DFT results

With HSE06 hybrid DFT, we obtain for Li3Y2InF12 (I4_1/a) a calculated energy gap of 8.16 eV.
With r2SCAN meta-GGA, we obtain for Sr2FeH6 (Fm-3m) a bulk modulus B0 of 55 GPa.
With r2SCAN meta-GGA, we obtain for Y2ZnRuO6 (P2_1/c) an atomic volume of 11.6 Å³/atom.
Calculations on CuBi (P63/m) with optB86b-vdW yield a ρ_calc of 9.97 g/cm3, a formation energy with respect to competing phases of 143 meV per atom and a density of states at the Fermi level of 0.57 per eV per atom.
With DFT (PBEsol), we obtain for MgSi5 (P31m) a formation energy of 0.00 eV/atom.
With r2SCAN+rVV10, we obtain for In2AlAs3 (I-4m2) a bulk modulus B0 of 66 GPa.
With r2SCAN+rVV10, we obtain for Y2Sc2ZrP3 (P-1) an atomic volume of 22.5 Å³/atom.
Calculations on Ca(VO)2(PO4)2 (Fdd2) with r2SCAN+U (remark: the magnetic order is undecided) yield a net magnetic moment μ of 0.13 μ_B/atom.
With r2SCAN+rVV10, we obtain for AuRuF7 (P-1) a formation energy of -1.58 eV/atom.
Calculations on PtSnO4(CO2) (Pmn21) (no spin) with r2SCAN+rVV10 yield a ρ_calc of 6.47 g/cm3 and a cohesive energy (E_coh) of 5.08 eV/atom.
Calculations on Y3MoN5 (P2_1/c) with r2SCAN meta-GGA yield a net magnetic moment μ of 0.00 μ_B/atom.
Calculations on Ti3CrC (P4/mmm) with r2SCAN meta-GGA yield a ρ_calc of 5.04 g/cm3, a formation energy with respect to competing phases of 96 meV per atom, a cohesive energy (E_coh) of 5.39 eV/atom and a density of states at the Fermi level of 0.69 per eV per atom.
Calculations on Nb5Fe3 (I4/mcm) with r2SCAN meta-GGA yield a ρ_calc of 8.33 g/cm3, a cohesive energy (E_coh) of 5.64 eV/atom and a density of states at the Fermi level of 0.945 per eV per atom.
With PBEsol+DMFT at 600 K, we obtain for MgFeMo2O8 (P2) (double counting: following, bands: pbesol, kelvin: 600) a magnetic-ion PDOS normalized to the total DOS at the poorer DMFT gap edge (0 when the gap is absent or determined by a wide band) of 3 %.
Calculations on PbNi2HfO6 (R3) with r2SCAN+U yield a ρ_calc of 8.61 g/cm3 and a formation energy with respect to competing phases of 48 meV per atom.
Calculations on ZrNi3P (I4/mmm) with r2SCAN+rVV10 yield a net magnetic moment μ of 0.00 μ_B/atom.
Calculations on WMn3Al4Si4 (P4/nmm) (double counting: fixed, bands: pbesol, kelvin: 600) with PBEsol+DMFT at 600 K with a fixed double counting yield a magnetic-ion PDOS normalized to the total DOS at the poorer DMFT gap edge (0 when the gap is absent or determined by a wide band) of 0.00 %.
With r2SCAN meta-GGA, we obtain for NiSbP (Cc) a calculated energy gap of 0.55 eV.
With r2SCAN meta-GGA, we obtain for ZnAl2Se4 (P3m1) an atomic volume of 23.2 Å³/atom. Experiment gives ZnAl2Se4 (I-4) a volume of 23.58 Å³/atom (diffraction).
Calculations on ZnGaPO (P2_1) with r2SCAN+rVV10 yield a calculated minimum direct energy gap of 0.26 eV.
Calculations on Mg3NiU2Ru3SbO20 (Cmm2) with r2SCAN meta-GGA (remark: the magnetic order is undecided) yield a maximum on-site magnetic moment of 1.49 μ_B and a μ_0M_s of 0.03 T.
With HSE06 hybrid DFT, we obtain for HfVF6 (R-3) a calculated energy gap of 3.97 eV.
With r2SCAN meta-GGA, we obtain for CuIn3Si2 (P2/m) a formation energy of 0.20 eV/atom.
With r2SCAN+rVV10, we obtain for CuC (Cmcm) a formation energy of 0.76 eV/atom.